{"compound": "trigonal LiSb4Te7", "space_group": "P-3m1", "method": "r2SCAN+rVV10, from the optical spectrum", "ħω_p (Drude) [eV]": 1.69}
{"compound": "tetragonal TaNi4P2", "space_group": "P42/mnm", "system": "(221) surface, no spin", "method": "DFT (r2SCAN)", "surface energy per unit area [J/m^2]": 1.9}
{"compound": "cubic Mn2CoAl", "space_group": "F-43m", "method": "DFT (r2SCAN)", "incompressibility [GPa]": 106}
{"compound": "hexagonal Sc2MgO", "space_group": "P63/mmc", "system": "spin-orbit: if heavy", "method": "linear response in r2SCAN", "electron-phonon interaction constant λ": 0.31}
{"compound": "BiGa2S4", "space_group": "P4/nnc", "method": "AMSET without the carriers' screening of phonons (r2SCAN's bands fitted to HSE06's, with spin-orbit coupling)", "Fröhlich scattering fraction for electrons in the impurity-free crystal at 600 K [%]": 95, "n-type power factor anisotropy at 600 K (AMSET, best-axis peak over worst-axis value at the same doping)": 1.2, "maximum n-type power factor along the best axis at 600 K (AMSET) [μW/(cm K²)]": 1.2, "electron conductivity σn at 600 K (10¹⁹ electrons/cm³, AMSET) [S/cm]": 1, "electron mobility at n = 10¹⁹ cm⁻³ and 600 K (AMSET) [cm²/(V s)]": 1}
{"compound": "tetragonal Hf2CuGe2", "space_group": "P4/mbm", "system": "(301) surface", "method": "DFT (r2SCAN)", "surface energy per unit area [J/m^2]": 1.5}
{"compound": "monoclinic Na3ScBr6", "space_group": "P21/c", "method": "hybrid DFT (HSE06)", "computed direct band gap [eV]": 4.67, "computed band gap in the presence of spin-orbit coupling [eV]": 4.50, "ρ [g/cm3]": 3.43, "E_compound − E_competing phases [meV per atom]": 17}
{"compound": "orthorhombic Cd3PI3", "space_group": "Cmc21", "method": "DFT (r2SCAN)", "computed VBM–CBM gap [eV]": 1.9}
{"compound": "monoclinic SbSe2", "space_group": "C2/m", "method": "a calculation of effective masses (r2SCAN on HSE06's structure, without spin-orbit coupling)", "energy separation between the CBM and the opposite-spin conduction band edge [eV]": 0.00, "splitting between the lowest and next conduction bands at the conduction band minimum [eV]": 0.36, "closest approach in energy of the top valence band to the next lower band around the VBM [eV]": 0.00, "minimum eigenvalue of the hole effective-mass tensor [m0]": 0.23, "largest principal effective mass of holes [m0]": 6.63, "depth of the highest opposite-spin valence state below the valence band maximum [eV]": 0.00}
{"compound": "monoclinic Ga3BN4", "space_group": "Cm", "method": "DFT (r2SCAN)", "net spin moment [μ_B/atom]": 0.0}
{"compound": "cubic Sc4Ir7Si6", "space_group": "Im-3m", "method": "DFT (r2SCAN)", "spin polarization of the current (negative for minority spin) [%]": 0.00, "lowest plasma frequency ωp along any direction [eV]": 2.65, "largest principal value of the plasma frequency tensor [eV]": 2.65, "resistivity–MFP product [10⁻¹⁶ Ω m²]": 24.6, "ρ × λ (best axis) [10⁻¹⁶ Ω m²]": 24.6, "worst-axis ρλ product [10⁻¹⁶ Ω m²]": 24.6}
{"compound": "tetragonal Sr2Nb5O9", "space_group": "P4/mmm", "method": "DFT (r2SCAN)", "spin polarization of the current (negative for minority spin) [%]": 0.00, "lowest plasma frequency ωp along any direction [eV]": 1.33, "largest principal value of the plasma frequency tensor [eV]": 3.66, "resistivity–MFP product [10⁻¹⁶ Ω m²]": 29.9, "ρ × λ (best axis) [10⁻¹⁶ Ω m²]": 21.4, "worst-axis ρλ product [10⁻¹⁶ Ω m²]": 141.3}
{"compound": "half-Heusler LaPdBi", "method": "DFT (r2SCAN)", "lattice thermal conductivity κa at 300 K from r2SCAN BTE calculations [W/(m K)]": 2.67, "κL along b at 300 K (r2SCAN, phonon BTE) [W/(m K)]": 2.67, "κL along c at 300 K (r2SCAN-BTE) [W/(m K)]": 2.67, "phonon mean free path at 50% cumulative lattice thermal conductivity at 300 K (BTE, r2SCAN) [nm]": 16.9, "κL (avg., isotopically pure, 300 K, r2SCAN-BTE) [W/(m K)]": 2.69, "Γ_4ph/Γ_total of heat-carrying phonons at 300 K (r2SCAN, BTE) [%]": 17.0}
{"compound": "tetragonal Al2GeTe", "space_group": "I-42d", "method": "AMSET without the carriers' screening of phonons (r2SCAN's bands fitted to HSE06's, with spin-orbit coupling)", "Fröhlich scattering fraction for electrons in the impurity-free crystal at 600 K [%]": 89, "n-type power factor anisotropy at 600 K (AMSET, best-axis peak over worst-axis value at the same doping)": 1.6, "maximum n-type power factor along the best axis at 600 K (AMSET) [μW/(cm K²)]": 35.2, "electron conductivity σn at 600 K (10¹⁹ electrons/cm³, AMSET) [S/cm]": 111, "electron mobility at n = 10¹⁹ cm⁻³ and 600 K (AMSET) [cm²/(V s)]": 70}
{"compound": "tetragonal Pd4Ge", "space_group": "P-421c", "method": "r2SCAN, from the Fermi surface", "average unscreened plasma frequency [eV]": 3.53}
{"compound": "tetragonal BeZnSi2P4", "space_group": "I-4", "method": "r2SCANh", "static relative permittivity": 10}
{"compound": "monoclinic C6H2F4", "space_group": "P21/c", "method": "vdW-DF2", "heat of formation [eV atom⁻¹]": -0.6}
{"compound": "RbSrNb2O6", "space_group": "P4/mmm", "method": "G₀W₀@r2SCAN", "quasiparticle band narrowing at the Fermi energy (G₀W₀ on top of r²SCAN) [%]": 8, "G0W0 occupied bandwidth (r2SCAN starting point) [eV]": 0.65, "G0W0 quasiparticle weight at the Fermi level (r2SCAN starting point)": 0.633}
{"compound": "D019 Fe3Sn", "method": "DFT (r2SCAN)", "heat of formation [eV atom⁻¹]": 0.1}
{"compound": "Fe2Al3Si", "space_group": "Fd-3m", "method": "DFT (r2SCAN)", "incompressibility [GPa]": 135}
{"compound": "cubic ZnBe3Te4", "space_group": "P-43m", "method": "DFT (r2SCAN)", "atomic volume [Å^3/atom]": 24}
{"compound": "monoclinic Ca2Ge3O8", "space_group": "C2/m", "method": "DD-r2SCANH with spin-orbit coupling", "DD-r2SCANH minimum direct gap minus fundamental gap [eV]": 0.32}
{"compound": "monoclinic Zr6C5", "space_group": "C2/m", "method": "DFT (r2SCAN)", "phonon-limited resistivity at 300 K along the most conductive direction (r2SCAN, with any spin-orbit correction) [μΩ-cm]": 17.58}
{"compound": "ZnGa2GeN4", "space_group": "Pmn21", "method": "HSE06+D3", "computed direct band gap [eV]": 3.41, "computed band gap in the presence of spin-orbit coupling [eV]": 3.41, "ρ [g/cm3]": 6.23, "E_compound − E_competing phases [meV per atom]": -1, "expt.": "ZnGa2GeN4 (alloy, P63mc): band gap 3.02 eV"}